Simulation summary

Task: estimate the PET-OMAD-S (machine-learned potential) result for the titanium tungsten oxide TiWO<sub>5</sub> (space group Pmc2<sub>1</sub>) ((001) biaxial strain, ε = -2%).
Answer: average volume per atom 15.8 Å³/atom

Task: estimate the PBEsol result for Ti<sub>2</sub>MoCo intermetallic (space group P4/mmm).
Answer: average volume per atom 14.0 Å³/atom

Task: estimate the PBEsol result for C<sub>2</sub>Ge<sub>2</sub>Si<sub>3</sub>Zr (space group Pm).
Answer: average volume per atom 16.0 Å³/atom

Q: What does PBEsol give for the hafnium silicide Hf<sub>5</sub>Si<sub>3</sub> (space group P6<sub>3</sub>/mcm)?
A: The mass per unit volume is 11.24 g/cm3, the mean NN distance is 2.696 Å, the unit-cell parameter a is 7.823 Å, the cell length c is 5.444 Å and the average distance from the Hf site to its first coordination shell is 3.055 Å.
Experiment gives it a density of 10.83 g/cm³ (Mn5Si3 type) and a = 7.89, c = 5.558 Å (Mn5Si3 type).

Q: What does r2SCAN+rVV10 give for the lithium barium tantalum oxide Li<sub>2</sub>BaTa<sub>2</sub>O<sub>7</sub> (space group I4/mmm)?
A: The calculated E<sub>gap</sub> is 2.68 eV.

Task: estimate the PET-MAD-S 1.6 (machine-learned potential) result for In2GaAsSb2 (space group C2/m) (C2 order with 50% unlike pairs).
Answer: formation enthalpy -0.02 eV atom⁻¹

Task: estimate the Tersoff (force field) result for beta-quartz silicon(IV) oxide ((10-10) biaxial strain, ε = +0.8%).
Answer: average volume per atom 14.4 Å³/atom
Experimentally, unstrained SiO2 (P6222) has a volume of 13.23 Å³/atom (diffraction).

Q: What does PBEsol give for the rubidium zirconium selenide Rb<sub>4</sub>ZrSe<sub>4</sub> (space group P-43m) (+2% biaxial strain parallel to (110), zero out-of-plane strain)?
A: The average electron effective mass is 0.44 m₀.

Q: What does PET-MAD-S 1.6 (machine-learned potential) give for Sb<sub>4</sub>Si<sub>3</sub> (space group I-43d)?
A: The lowest ω<sub>opt</sub>(Γ) (< 0 if imaginary) is 49.36 cm^-1.

Task: estimate the PBE result for the barium strontium lead oxide BaSrPb<sub>2</sub>O<sub>6</sub> (space group P4/mmm).
Answer: bulk modulus B 101 GPa

Q: What does WC give for Pd3Pt3GeSi2 (space group P-6) (on the lattice of Pd3Ni3GeSi2)?
A: The calculated E<sub>gap</sub> is 0.00 eV.

Task: estimate the LDA result for Sn2SSe3 (space group P3m1).
Answer: average volume per atom 23.8 Å³/atom

Q: What does PBE give for the indium gallium aluminum antimonide InGa<sub>2</sub>Al<sub>2</sub>Sb<sub>5</sub> (space group Cm) ((010) biaxial strain, ε = +2.4%)?
A: The distance from Ga to its farthest first-shell neighbor is 2.763 Å and the (010) out-of-plane strain is -1.213 %.

Q: What does MACE-MPA-0 (machine-learned potential) give for a 2D sheet of MoSe<sub>2</sub> (molybdenum(IV) selenide)?
A: The average in-plane Young's modulus of the sheet is 99.14 N/m.

Q: What does PW91 give for the iridium platinum nickel silicide Ir<sub>2</sub>PtNiSi<sub>4</sub> (space group Pm) (+2.4% biaxial strain parallel to (100), zero out-of-plane strain)?
A: The electronic DOS in a window of about ±0.2 eV centered on the Fermi energy is 0.178 states/eV per atom.

Task: estimate the PBE result for Al<sub>2</sub>Ga<sub>2</sub>O<sub>8</sub>Si (space group C2/m).
Answer: average nearest-neighbor distance at the 6-coordinate Al site 1.934 Å

Task: estimate the r2SCAN result for AsGa<sub>2</sub>In<sub>2</sub>P<sub>3</sub> (space group R3m).
Answer: average volume per atom 23.6 Å³/atom

Q: What does PBEsol give for AuPSSe (space group R3m) (at 3 GPa)?
A: The average volume per atom is 19.8 Å³/atom.

Task: estimate the PET-MAD-S 1.6+D3(BJ) (machine-learned potential) result for Cd<sub>4</sub>SeTe<sub>3</sub> (space group R3m).
Answer: formation enthalpy -0.58 eV atom⁻¹

Task: estimate the PBE+U result for Cu2InAlO4 (space group P-3m1).
Answer: calculated E<sub>gap</sub> 0.76 eV

Q: What does PBEsol give for In<sub>2</sub>O<sub>3</sub> (indium sesquioxide) (space group Pnma)?
A: The energy difference ΔE with respect to the Ia-3 phase is 210.6 meV/atom.

Q: What does PBE0@PBE give for a 2D sheet of Bi<sub>2</sub>SeTe<sub>2</sub>?
A: The CBM depth below vacuum is 4.08 eV.

Task: estimate the PET-MAD-S 1.6 (machine-learned potential) result for the gallium aluminum antimonide Ga<sub>2</sub>AlSb<sub>3</sub> (space group P3m1).
Answer: average volume per atom 29.1 Å³/atom

Q: What does r2SCAN give for B2 RuTa (space group Pm-3m)?
A: The average volume per atom is 15.8 Å³/atom.
Measurements on it find a volume of 16.19 Å³/atom (diffraction).